Simulation summary

crystal  space group  case  functional  remark  result  experiment
HfO6SnSr2  No. 87  -  LDA  -  lattice parameter along the a axis 5.638 Å; unit cell dimension c 8.158 Å; crystal density 7.280 g/cm3; mean NN distance 2.143 Å  -
Mo3S4Se4W  No. 6  (001) in-plane biaxial strain of +1%  rev-vdW-DF2  -  harmonic average of the effective mass of holes over crystal directions 0.856 m0; E_strain 2.650 meV/atom; mean in-plane normal stress in the tension-positive convention 2.335 GPa  -
FeSe  No. 129  +1.5% [110] uniaxial strain  rev-vdW-DF2  doubtful  volume per atom 18 Å³ per atom  unstrained FeSe (P4/nmm): volume = 19.68 Å³/atom (293 K, diffraction)
ordered Ta0.5Nb0.5P  No. 187  -  PBEsol  -  lowest ω_opt(Γ) (< 0 if imaginary) 189.1 cm-1  -
AlB7N8  No. 44  under 8 GPa  PBE+D3(BJ)  -  volume per atom 8 Å³ per atom  -
CoCuPt  No. 107  fixed CoNiCu cell  PBE  -  magnetization M 0.6 μ_B/atom  -
WSe2  P42/mnm  -  WC  -  near-Fermi-level density of states (DOS, window half-width ≈ 0.2 eV) 0.626 states/eV per atom  -
HNaO4SiZn  No. 19  +2.25% biaxial (100) strain at constant perpendicular cell length  HSE06@PBE  -  calculated smallest valence-to-conduction band gap at the same k-point 5.302 eV  -
Na6SnWO8  P2  +2.4% biaxial strain in the (001) plane  PET-MAD-S 1.6 (machine-learned potential)  -  E_strain 7.725 meV/atom; mean in-plane normal stress in the tension-positive convention 4.054 GPa  -
Co2Ni2SiGe3  Pm  -  LDA  -  near-Fermi-level density of states (DOS, window half-width ≈ 0.2 eV) 0.369 states/eV per atom  -
Hf2S2Se4Ta  -  freestanding sheet  PBEsol  -  work function Φ 5.1 eV  -
N8Si5Zr  No. 166  -  PET-OMat-S (machine-learned potential)  -  lowest ω_opt(Γ) (< 0 if imaginary) 102.6 cm-1  -
Bi2S3  -  freestanding sheet, +1% in-plane biaxial strain  GLLB-SC  -  me* 0.19 m0  -
marcasite FeS2  No. 58  -1.6% [001] uniaxial strain  PET-MAD-S 1.6+D3(BJ) (machine-learned potential)  -  E_strain 3.107 meV/atom; tension-positive uniaxial stress -4.781 GPa  -
Heusler Fe2SnTi  -  (001) in-plane biaxial strain of +0.5%  PBE  -  E_strain 0.710 meV/atom; mean in-plane normal stress in the tension-positive convention 1.797 GPa  -
BeGeMn2O4  No. 20  -  PBE+U  -  lattice parameter along the a axis 6.805 Å; cell parameter along the b axis 9.275 Å; unit cell dimension c 6.641 Å  -
SnGeSe2  Cmc21  -  rev-vdW-DF2  -  volume per atom 26 Å³ per atom  -
As3Mo4P2W  No. 8  (010) in-plane biaxial strain of +2%  PBE  -  near-Fermi-level density of states (DOS, window half-width ≈ 0.2 eV) 0.473 states/eV per atom; E_strain 14.77 meV/atom; mean in-plane normal stress in the tension-positive convention 7.602 GPa  -
ordered ZnS0.8Se0.2  No. 160  -  PBEsol  -  harmonic average of the effective mass of holes over crystal directions 0.389 m0  -
O6Pb2SnTi  No. 225  -  PBEsol  -  bulk modulus 172 GPa  -
LaLi3  No. 225  -  PBE  -  volume per atom 26 Å³ per atom  -
Li2CdSiSe4  I-4  -  PBEsol  -  crystal density 4.086 g/cm3; mean NN distance 2.394 Å; lattice parameter along the a axis 5.894 Å; unit cell dimension c 11.00 Å; average distance from the Li site to its 4 nearest neighbors 2.550 Å  -
In2LaSn  No. 123  -  MACE-MPA-0 (machine-learned potential)  -  formation energy per atom -0.6 eV atom⁻¹  -
Cu3Al  P4/mmm  -4.5% uniaxial strain along [001], other dimensions held  PBE  -  lowest ω_opt(Γ) (< 0 if imaginary) 163.4 cm-1  -